At the DFT-LDA level, RhNiCu (No. 156) shows a mean density of states in a window of roughly ±0.4 eV centred on EF of 1.274 states/eV per atom, a near-EF spin polarization of -20.92 % and a maximum site-projected spin moment of 0.533 Bohr magnetons.
At the r²SCAN level, CsKNa2Au4 (No. 47) (m/n superlattice, m = 1, n = 1) shows a mean density of states in a window of roughly ±0.4 eV centred on EF of 0.112 states/eV per atom.
At the GGA-PBE level, an ultrathin sheet of niobium diselenide shows a mean density of states in a window of roughly ±0.2 eV centred on EF of 0.882 states/eV per atom.
According to optB88-vdW, hexagonal lanthanum oxide has a volume of 16.6 A^3/atom. In the lab, La2O3 (Ia-3) shows a volume of 18.62 Å³/atom (diffraction).
At the PBE+D3(BJ) level, HfTiSe2TeS (P3m1) (1 + 1 superlattice) shows a ΔEf of -1.21 eV/atom.
At the MACE-MPA-0 (machine-learned potential) level, Ir4Pd3Au3 (Pmmn) (2 + 2 superlattice) shows a bulk modulus B0 of 197 GPa.
According to r²SCAN, sodium niobate (No. 38) (remark: doubtful) has a direction-averaged hole mass mh (harmonic mean) of 1.585 m₀.
At the GGA-PBEsol level, GaAlO3 (Cm) shows a ΔEf of -2.53 eV/atom.
At the PET-MAD-S 1.6 (machine-learned potential) level, TaNbMo2As4 (No. 2) (m/n superlattice, m = 2, n = 2) shows an isotropic shear modulus μ (Hill approximation) of 71.29 GPa and a modulus of elasticity (Hill average) of 182.7 GPa.
At the PBE+D3(BJ) level, an ultrathin sheet of SbNbC2 (two monolayers stacked with a 180° twist, antimony above carbon) shows a bilayer binding energy of 0.374 J/m2.
At the GGA-PBEsol level, NaLiAs2Se4 (No. 8) (m/n superlattice, m = 2, n = 2) shows a volume of 22.5 A^3/atom.
At the PET-MAD-S 1.6 (machine-learned potential) level, ZnCdHg4S2Te4 (No. 156) (m/n superlattice, m = 1, n = 1) shows a C44 of 13.07 GPa.
At the revTPSS level, MnNiSeTe (No. 156) (remark: doubtful) shows a magnetization M of 0.77 μ_B/atom.
According to HSEsol, an ultrathin sheet of zirconium disulfide has an E_vac − E_CBM of 5.14 eV.
At the DFT-LDA level, Re3Ir (No. 139) shows a mean density of states in a window of roughly ±0.4 eV centred on EF of 0.782 states/eV per atom.
According to MACE-MPA-0 (machine-learned potential), HfZrSnSiO8 (No. 119) (m/n superlattice, m = 1, n = 1) has a ΔEf of -2.86 eV/atom.